Within r²SCAN, tetragonal MgLi2SiS4 [I-42m] is found to have a median optical transition energy of 7.829 eV.

tetragonal PdNiSn4 [P4/mmm] was studied in PBEsol, where its average volume per atom equals 21.0 Å3/atom.

tetragonal CrAu3 [I4/mmm] was studied in LDA, where its calculated bandgap energy equals 0.00 eV.

W2Rh4CuNi [P4/nmm] was studied in r²SCAN, where its density of states within about 0.4 eV of the Fermi energy equals 0.663 states/eV per atom.

Experimentally, As4S3 (Pnma) has a = 11.21, b = 9.9, c = 6.58 Å (diffraction, on the paper's own axes). Experimentally, As4S3 (dimorphite, Pnma) at ambient pressure has a density of 3.6 g/cm³ (calculated from X-ray cell). dimorphite (As4S3) (under 1 GPa) was studied in HSE06+D3, where its unit-cell parameter a equals 9.061 Å, its b-axis lattice constant equals 7.768 Å, its lattice parameter c equals 10.18 Å, its theoretical density equals 3.669 g/cm3, its avg. NN distance rNN equals 2.213 Å and its shortest bond length from S to its first coordination sphere equals 2.209 Å.

Within PBEsol, triclinic InSe2 [P1] is found to have a ν (Hill average) of 0.276, a longitudinal sound speed in the polycrystalline material of 2.823 km s⁻¹, a transverse wave speed cT in a polycrystalline solid of 1.570 km s⁻¹ and a θD^el of 173.7 K.

tetragonal VCo6Ge [P4/mmm] (ε_biax = -1% in the (001) plane) was studied in TASK (remark: doubtful), where its magnetization M equals 0.84 μB per atom.

Within PBEsol, trigonal InAl5P2As4 [P3m1] (under 0.5 GPa) is found to have an average volume per atom of 22.7 Å3/atom.

hexagonal Ti3Co2Au3 [P-62m] was studied in MACE-MPA-0 (machine-learned potential), where its average volume per atom equals 15.3 Å3/atom.

orthorhombic SiSe2 [Ibam] (under uniaxial strain of -0.75% in the [100] direction) was studied in N12, where its hole effective mass (harmonic mean over directions) equals 1.611 m0.

Within HSE06+BSE, hexagonal MgSnSSe [P63mc] is found to have a median optical transition energy of 4.337 eV.

Within v2-sregTM, orthorhombic ScRhGa [Pnma] (fixed ScRhSi cell) is found to have a density of states within about 0.4 eV of the Fermi energy of 0.628 states/eV per atom.

Within r²SCAN, trigonal NaLiNb2S4 [P-3m1] is found to have a bulk modulus B of 85 GPa.

Co2O [Pnnm] (on the lattice of Co2N) was studied in r²SCAN, where its magnetization M equals 1.36 μB per atom.

monoclinic Ta8Nb3 [C2/m] was studied in r²SCAN, where its shortest bond length from Nb to its first coordination sphere equals 2.823 Å and its maximum first-shell Nb–neighbour separation r_max equals 2.871 Å.

In the lab, CaV2O4 (low-temperature monoclinic distorted CaFe2O4 type, P21/c) shows an ordered moment of 1.3 μB (single crystal, for V, 4.2 K, zero-field 51V NMR). Within MN15, cubic CaV2O4 [Fd-3m] is found to have a largest local spin magnetic moment μ_spin of 1.899 Bohr magnetons.

Within PET-OMat-S (machine-learned potential), tetragonal NaBaCdSb [P4/nmm] (remark: without LO-TO splitting) is found to have a maximum zone-center phonon frequency (no LO-TO splitting) of 126 cm^-1.

Within r²SCAN, rhombohedral Sn7S2SeTe4 [R3m] (fixed Ge7S2SeTe4 cell) (remark: doubtful: the result may have an error that comes from the set-up or the analysis) is found to have a Sn-site bond distance averaged over the first neighbor shell of 2.927 Å.

Within HSE06, cubic ScCo2Sn [Pm-3m] is found to have a calculated bandgap energy of 0.00 eV.

Mn3Pt2Fe3 [R-3m] (at 1.5 GPa) was studied in HISS (remark: not the ground state), where its calculated bandgap energy equals 0.00 eV.

tetragonal ZrAuAg [I4mm] was studied in MACE-MPA-0 (machine-learned potential), where its ΔEf equals -0.34 eV/atom.

trigonal NbMo2SiC4 [P3m1] (ordering with P3m1 symmetry, 40% of pairs unlike) was studied in HSE06, where its density of states within about 0.4 eV of the Fermi energy equals 0.403 states/eV per atom.

Within PBEsol+DMFT, tetragonal Ta4FeP [P4/mcc] (ε_biax = -2.4% in the (001) plane) is found to have a calculated bandgap energy of 0.00 eV.

trigonal In7GaSe4S4 [P3m1] (ε_biax = +3% in the (0001) plane) was studied in r²SCAN+D3(BJ), where its electron effective mass m* equals 0.15 m0.